DFT results

[SevenNet-l3i5 (machine-learned potential)] intermetallic FeCoCdPb [P4mm]: shear modulus (VRH average) = 18.59 GPa, E_Hill = 52.36 GPa, single-crystal elastic constant C11 = 108.5 GPa, single-crystal elastic constant C12 = 95.56 GPa, single-crystal elastic constant C13 = 85.84 GPa, single-crystal elastic constant C33 = 109.3 GPa
[MACE-MPA-0 (machine-learned potential)] Ga₃Al₃N₅P [Cm]: shear modulus (VRH average) = 77.87 GPa, E_Hill = 196.0 GPa
[MACE-MPA-0 (machine-learned potential)] BaAl2HfO6 [P4/mmm]: shear modulus (VRH average) = 89.83 GPa, E_Hill = 231.0 GPa, single-crystal elastic constant C11 = 274.1 GPa, single-crystal elastic constant C12 = 174.1 GPa, single-crystal elastic constant C13 = 106.7 GPa, single-crystal elastic constant C33 = 298.6 GPa
[PBEsol] ordered HgSe₀.₅Te₀.₅ [R3m]: shear modulus (VRH average) = 13.63 GPa, E_Hill = 37.20 GPa, single-crystal elastic constant C11 = 68.52 GPa, single-crystal elastic constant C12 = 36.09 GPa, single-crystal elastic constant C13 = 32.02 GPa, single-crystal elastic constant C33 = 74.69 GPa
[PBE+D3(BJ)] BiSb [R3m]: shear modulus (VRH average) = 24.70 GPa, E_Hill = 61.70 GPa, single-crystal elastic constant C11 = 93.14 GPa, single-crystal elastic constant C12 = 24.20 GPa, single-crystal elastic constant C13 = 25.72 GPa, single-crystal elastic constant C33 = 48.00 GPa
[WC] Li2S [P63/mmc]: shear modulus (VRH average) = 23.99 GPa, E_Hill = 61.28 GPa, isotropic Poisson ratio (VRH) = 0.277, longitudinal sound velocity vl (polycrystalline) = 6.544 km/s, speed of sound (shear waves, polycrystal) = 3.634 km/s
[PET-MAD-S 1.6 (machine-learned potential)] MgGa2GeN4 [I-4]: shear modulus (VRH average) = 104.7 GPa, E_Hill = 261.9 GPa, single-crystal elastic constant C11 = 253.6 GPa, single-crystal elastic constant C12 = 135.8 GPa, single-crystal elastic constant C13 = 134.1 GPa, single-crystal elastic constant C33 = 261.2 GPa
[PET-OMAD-S (machine-learned potential)] niobium bismuth antimonide (Nb₆BiSb) [Pm3̄]: shear modulus (VRH average) = 74.24 GPa, E_Hill = 193.4 GPa, single-crystal elastic constant C11 = 285.7 GPa, single-crystal elastic constant C12 = 101.9 GPa, single-crystal elastic constant C44 = 64.35 GPa
[PET-OMat-S (machine-learned potential)] hcp Co: shear modulus (VRH average) = 93.17 GPa, E_Hill = 231.7 GPa, single-crystal elastic constant C11 = 285.3 GPa, single-crystal elastic constant C12 = 100.9 GPa, single-crystal elastic constant C13 = 65.64 GPa, single-crystal elastic constant C33 = 320.7 GPa [observed: shear modulus = 75 GPa, Young's modulus = 203 GPa (α, hcp), C11 = 307.1 GPa (single crystal, 300 K), C12 = 165 GPa (hcp), C13 = 103 GPa (hexagonal, single crystal, 298 K, adiabatic), C33 = 358.1 GPa (hcp)]
[PBEsol] alpha-cristobalite SiO₂: shear modulus (VRH average) = 39.55 GPa, E_Hill = 59.68 GPa, single-crystal elastic constant C11 = 52.01 GPa, single-crystal elastic constant C12 = 3.46 GPa, single-crystal elastic constant C13 = -8.10 GPa, single-crystal elastic constant C33 = 43.80 GPa [observed: shear modulus = 39.1 GPa (α-cristobalite, 298 K, isotropic average), Young's modulus = 65 GPa (low cristobalite, 296 K), C11 = 59.4 GPa (Brillouin scattering), C12 = 3.8 GPa (Brillouin scattering), C13 = -4.4 GPa (Brillouin scattering), C33 = 42.4 GPa (single crystal, Brillouin scattering)]
[r2SCAN] ordered Ge₀.₅Si₀.₅O₂ [I4̄]: shear modulus (VRH average) = 25.01 GPa, E_Hill = 57.89 GPa, single-crystal elastic constant C11 = 72.97 GPa, single-crystal elastic constant C12 = -18.97 GPa, single-crystal elastic constant C13 = 22.30 GPa
[SevenNet-l3i5 (machine-learned potential)] In₃AlP₂Bi₂ [R3m]: shear modulus (VRH average) = 11.78 GPa, E_Hill = 32.22 GPa, single-crystal elastic constant C11 = 51.50 GPa, single-crystal elastic constant C12 = 31.09 GPa, single-crystal elastic constant C13 = 32.61 GPa, single-crystal elastic constant C33 = 73.78 GPa
[PET-OMat-S (machine-learned potential)] In₂Ga₂NAs₃ [Pm]: shear modulus (VRH average) = 31.46 GPa, E_Hill = 80.50 GPa, isotropic Poisson ratio (VRH) = 0.280, theoretical Vickers hardness (Hv, empirical model) = 4.750 GPa, longitudinal sound velocity vl (polycrystalline) = 4.317 km/s, speed of sound (shear waves, polycrystal) = 2.388 km/s
[PBE] ordered Ge₀.₉Si₀.₁ [I4̄m2]: shear modulus (VRH average) = 45.27 GPa, E_Hill = 108.4 GPa, single-crystal elastic constant C11 = 124.5 GPa, single-crystal elastic constant C12 = 18.05 GPa, single-crystal elastic constant C13 = 36.47 GPa, single-crystal elastic constant C33 = 105.7 GPa
[Tersoff (force field)] SiGe [R3] (remark: doubtful: it relaxed to a cell whose proportions differ from the given one's by over 8%): shear modulus (VRH average) = 46.00 GPa, E_Hill = 117.7 GPa, single-crystal elastic constant C11 = 147.7 GPa, single-crystal elastic constant C12 = 58.46 GPa, single-crystal elastic constant C13 = 43.95 GPa, single-crystal elastic constant C33 = 220.4 GPa
[PBE] Ga3AlP4 [P-4m2], on the lattice of Ga3AlAs4: shear modulus (VRH average) = 42.83 GPa, E_Hill = 95.57 GPa, single-crystal elastic constant C11 = 103.5 GPa, single-crystal elastic constant C12 = 2.30 GPa, single-crystal elastic constant C13 = 19.04 GPa